Simulation summary

PBE gives ErTiFe11 (Imm2) (remark: 4f levels left out) a theoretical E_CBM − E_VBM over the mesh k-points only (may exceed the true Eg, taken as 0 if below 0.1 eV) of 0.00 eV. PBE predicts that In4ISe2S (Cm, No. 8) has a volume per atom of 32.7 Å3/atom. vdW-DF-cx predicts that SrLaGaO4 (I4mm) (+1.5% biaxial strain in the (110) plane) (remark: doubtful) has a direction-averaged hole mass mh (harmonic mean) of 1.484 m₀. PBEsol predicts that Mg10LiPb (P-62m, No. 189) has a volume per atom of 22.6 Å3/atom. PBEsol predicts that In7P6As (R3m, No. 160) ((0001) biaxial strain, ε = +1.6%) (remark: doubtful: the gap is so narrow that the bands may be inverted) has an electron effective mass m* of 0.02 m₀. PBE predicts that Sc2MnS4Cl2 (I4/mmm, No. 139) (remark: doubtful: the average over energy may be far from the value at the Fermi level itself, and can even change the other way) has a spin polarization P close to the Fermi level of 93.83 %. PET-OMAD-S (machine-learned potential) gives In6P2As3Sb (P3m1) (+1% biaxial strain in the (0001) plane) a strain energy Es of 1.157 meV atom⁻¹ and a ⟨σ∥⟩ (tension positive) of 0.805 GPa. PBEsol gives CaZrTa2O8 (C2, No. 5) ((100) biaxial strain, ε = -1.5%) a volume per atom of 11.4 Å3/atom. GFN1-xTB (tight binding) gives ordered Ge0.75Si0.25 (P-6m2, No. 187) a volume per atom of 23.7 Å3/atom. HSE06 gives TlKPb2I6 (P4/mmm, No. 123) (with the lattice vectors of CsKPb2I6) a theoretical direct gap Eg,dir of 1.972 eV. PBE predicts that Ga4NP3 (P-4m2, No. 115) (strained +6.75% in shear between [100] and [001]) has a mean nearest-neighbor separation of 2.232 Å, a minimum first-shell distance around P of 2.312 Å and a distance from P to its farthest first-shell neighbor of 2.385 Å. r²SCAN gives SiC (P3m1, No. 156) ((10-10) in-plane biaxial strain of +3%, no out-of-plane cell relaxation) a direction-averaged hole mass mh (harmonic mean) of 0.539 m₀. Experimentally, unstrained SiC (6H, P63mc) has a hole mass of 1 m_e. PET-OMat-S (machine-learned potential) predicts that GaAlO3 (R3c, No. 161) ((0001) biaxial strain, ε = -2%) has a strain energy Es of 11.58 meV atom⁻¹ and a ⟨σ∥⟩ (tension positive) of -10.19 GPa. GW (G0W0 from PBE) predicts that Ga2AlAs3 (I-4m2, No. 119) has a theoretical energy band gap of 1.39 eV. revPBE gives PdBi2 (Pnnm, No. 58) a density of states within about 0.4 eV of the Fermi energy of 0.494 states/eV per atom. AM05 predicts that HfSi6C4Ge3 (R3m, No. 160) has a volume per atom of 14.4 Å3/atom. PBE predicts that Pb4SnSe5 (I4/mmm, No. 139) has a single-crystal elastic constant C44 of 18.34 GPa, a Hill-averaged Poisson ratio of 0.247, a longitudinal wave velocity of the polycrystalline aggregate of 3.386 km s⁻¹, a S-wave velocity of the polycrystalline material of 1.962 km s⁻¹ and a θD from elastic constants of 208.7 K. HSE03 predicts that SnWO5 (Amm2, No. 38) has a theoretical direct gap Eg,dir of 1.477 eV. PBE+D3(BJ) predicts that ordered In0.75Ga0.25Se (P3m1, No. 156) has a single-crystal elastic constant C13 of 11.36 GPa, a single-crystal elastic constant C33 of 37.64 GPa and a single-crystal elastic constant C44 of 8.53 GPa. PBE gives YNbO4 (Cmmm, No. 65) an electron effective mass m* of 0.86 m₀. GW (G0W0 from PBE) predicts that AlBN2 (P3m1, No. 156) (at 2 GPa) has a theoretical direct gap Eg,dir of 6.547 eV. rigid-ion Morse (force field) predicts that Sr2TiSnO6 (Pmm2, No. 25) (remark: doubtful) has a volume per atom of 12.8 Å3/atom. r²SCAN gives Cu2AlGaO4 (P-3m1) a single-crystal elastic constant C33 of 557.0 GPa, a single-crystal elastic constant C44 of 36.85 GPa, a Hill-averaged Poisson ratio of 0.316, a longitudinal wave velocity of the polycrystalline aggregate of 7.019 km s⁻¹, a S-wave velocity of the polycrystalline material of 3.643 km s⁻¹ and a θD from elastic constants of 556.2 K. PBEsol gives Ta3WC4 (C2/m, No. 12) ((001) biaxial strain, ε = -1.5%) a density of states within about 0.2 eV of the Fermi energy of 0.301 states/eV per atom. PET-MAD-S 1.6 (machine-learned potential) predicts that MoNbAl4 (P2, No. 3) has a formation enthalpy of -0.22 eV/atom. SevenNet-l3i5 (machine-learned potential) gives Fe4Co3 (R3, No. 146) a formation enthalpy of -0.09 eV/atom. PBE predicts that spinel ZnRh2O4 ((001) biaxial strain, ε = +2%) has a volume per atom of 11.6 Å3/atom. Experiment gives unstrained ZnRh2O4 (Fd-3m) a volume of 11.12 Å³/atom (diffraction). r²SCAN gives TmNiSb (F-43m, No. 216) a density of states within about 0.2 eV of the Fermi energy of 2.827 states/eV per atom, an average electron speed at the Fermi level of 0.477 10⁵ m/s, a spin polarization P close to the Fermi level of -93.22 % and a largest local magnetic moment (spin contribution) of 1.657 μB. LDA predicts that cubic Laves phase ScAl2 ((001) biaxial strain, ε = +3%) has a density of states within about 0.2 eV of the Fermi energy of 0.632 states/eV per atom, a strain energy Es of 20.58 meV atom⁻¹ and a ⟨σ∥⟩ (tension positive) of 6.031 GPa. PBE predicts that Mo5Ag (P2/m, No. 10) (-2% [001] uniaxial strain) has a distance from Ag to its farthest first-shell neighbor of 3.217 Å and a mean transverse normal strain of 0.734 %. PBEsol predicts that BaSrRu2O6 (P4/mmm) (-1% biaxial strain in the (100) plane) has a spin polarization P close to the Fermi level of 6.90 %, a strain energy Es of 3.333 meV atom⁻¹ and a ⟨σ∥⟩ (tension positive) of -3.468 GPa. MACE-MPA-0+D3(BJ) (machine-learned potential) predicts that Cu2InAlO4 (P-3m1, No. 164) (+2.4% [1-100] uniaxial strain) has a volume per atom of 12.1 Å3/atom.